We ran r²SCAN on a neutral Ti-on-Al antisite defect (TiAl) (next to 7 Al and 5 Ti) in Al3Ti (C2/m, no. 12) (supercell of 24 atoms) and found that its avg. 1NN radial relaxation around the defect (+ outward, − inward) is 0.012 Å and its maximum host-atom displacement Δr_max is 0.108 Å. We ran GGA-PBE on Cu substituting for Ca in cotunnite-type CaH2 (Pnma) (1 in 8) and found that its substitutional energy is 3.1 eV. We ran r²SCAN+D3(BJ)-ATM on neutral interstitial N (N_i) in anti-NiAs-type NbN (supercell of 36 atoms) and found that its DOS within ~0.4 eV of E_F is 0.222 states/eV per atom. When In substituting for Mg in MgZnO2 (P4/mmm) (1 in 8) is calculated with GGA-PBEsol, the substitutional energy is 4.4 eV. When neutral interstitial W (W_i) in MoWSTe3 (P3m1, no. 156) (24-atom supercell, elemental reference states) is calculated with rev-vdW-DF2, the formation enthalpy is 4.3 eV. When the neutral O vacancy (VO) (next to 4 Cr) in a sheet of AlCr3O4Cl4 (supercell of 24 atoms) is calculated with GGA-PBE (remark: doubtful), the electron affinity χ is 5.0 eV. When the (100) NiRuZrSi2 surface (I-4m2, no. 119) (5.8 Å thick layer) is calculated with GGA-PBE, the average nearest-neighbor distance is 2.405 Å, the film thickness measured between the outermost atomic centers is 4.112 Å and the shortest interatomic contact is 2.265 Å. When a 2D slab of HfTe2 (P-3m1, no. 164) (N = 2 layers) is calculated with optB88-vdW, the DOS within ~0.2 eV of E_F is 0.147 states/eV per atom. We ran PBE+D3(BJ) on a neutral Se vacancy (site 1 of 2) in TiSnS2Se2 (P3m1) (24-atom cell, from the pure elements) and found that its formation enthalpy is 2.8 eV. When a neutral Cu-on-Sc antisite in ScCuOTe (Pmm2) (32-atom cell, from the pure elements) is calculated with GGA-PBE, the formation enthalpy is 5.3 eV. We ran GGA-PBEsol on the (10-10) MoVC2 surface (R-3m, no. 166) (4.3 Å thick layer) and found that its average nearest-neighbor distance is 1.951 Å, its film thickness measured between the outermost atomic centers is 3.312 Å and its shortest interatomic contact is 1.868 Å. We ran vdW-DF-cx on the neutral O vacancy (VO) (next to 2 Cu) in CuBa2O3 (Immm, no. 71) (30-atom supercell, elemental reference states) (remark: doubtful: it includes the strain energy of another functional's geometry) and found that its formation enthalpy is 2.5 eV. When Ca substituting for Sr in tetragonal SrHfO3 (I4/mcm) (1 in 6) is calculated with vdW-DF-cx (remark: doubtful: it includes the strain energy of another functional's geometry), the substitutional energy is 0.4 eV. When the (110) facet of gupeiite (Fe3Si) (7.9 Å thick layer) is calculated with GGA-PBE, the net spin moment is 1.5 μ_B/atom. When PdPtSi (I-4m2, no. 119) is calculated with SevenNet-l3i5 (machine-learned potential) (remark: doubtful), the bulk elastic modulus is 206 GPa. We ran MACE-MPA-0 (machine-learned potential) on InGa3PAs2Sb (Pmm2) and found that its volume per atom is 26 Å³/atom. When α-NiS is calculated with WC, the DOS within ~0.2 eV of E_F is 0.658 states/eV per atom and the Fermi-surface average of v_F is 3.363 10⁵ m/s. In experiments on undoped GeO2 (rutile, P42/mnm), the band gap is 4.68 eV (10 K, optical absorption). When a P atom occupying an O lattice site (PO) in rutile GeO2 (6.25% P substitution) is calculated with mBJ, the calculated widest gap in the density of states around E_F is 2.118 eV and the calculated energy gap between occupied and unoccupied states is 2.118 eV. When Zr6CO (P312, no. 149) is calculated with GGA-PBEsol, the volume per atom is 18 Å³/atom. When the (11-20) Al2O3 surface (R-3, no. 148) (4.8 Å thick layer) is calculated with GGA-PBE, the IP is 7.0 eV. When a neutral Pb-on-Nb antisite defect (PbNb) in SnPbNb6 (Pm-3, no. 200) (supercell of 32 atoms) is calculated with GGA-PBE, the DOS within ~0.4 eV of E_F is 0.829 states/eV per atom. When InGaBAl3N6 (Cm, no. 8) is calculated with LDA, the volume per atom is 10 Å³/atom. When a 2D slab of ordered GaSe0.5S0.5 (P3m1, no. 156) (N = 2 layers) is calculated with HSE06, the calculated band-gap energy is 2.6 eV. We ran optB88-vdW on GaAlBi2 (P3m1) and found that its lowest zone-center optical phonon frequency (negative if imaginary) is 42.94 cm⁻¹. In experiments on PbTiO3 (P4mm), the electronic permittivity is 7 (300 K) and the refractive index is 2.668 (ceramic, at 633 nm). When PbTiO3 (R3m) is calculated with GGA-PBE, the average ε_∞ is 7.185, the orientationally averaged refractive index in the long-wavelength limit is 2.681 and the double refraction (n_e − n_o) is -0.206. When the neutral Te vacancy (VTe) in Cu3TeS3Cl (Cm, no. 8) (biaxially strained by +0.5% in the (11-20) plane, supercell of 32 atoms, pure-element chemical potentials) is calculated with r²SCAN (remark: doubtful: it includes the strain energy of another functional's geometry), the formation enthalpy is 2.0 eV. When the (010) ordered Mg0.6Zn0.4O surface (Immm, no. 71) (8.5 Å thick layer) is calculated with LDA (remark: doubtful: the cell isn't fully relaxed), the surface energy σ is 1.1 J/m². Measurements on GaTe (C2/m) find an ionisation energy of 4.95 eV. We ran rSCAN on a 2D slab of GaTe (R3m, no. 160) (N = 3 layers) (remark: doubtful) and found that its IP is 5.0 eV. We ran GGA-PBE on TiCdPAs (R3m, no. 160) and found that its elastic stiffness constant C13 is 42.15 GPa, its elastic stiffness constant C33 is 66.35 GPa and its elastic stiffness constant C44 is 8.78 GPa. When Ge (C2/m) is calculated with r²SCAN, the average distance from Ge to its 4 nearest neighbors is 2.461 Å. When Pb8PtNiRh2 (P422, no. 89) is calculated with r²SCAN, the DOS within ~0.4 eV of E_F is 0.564 states/eV per atom and the mixing enthalpy with respect to I422 RhPtPb4 and I422 RhNiPb4 is 0.667 meV/atom. When Zr2N (P42/mnm) is calculated with r²SCAN, the DOS within ~0.2 eV of E_F is 0.451 states/eV per atom.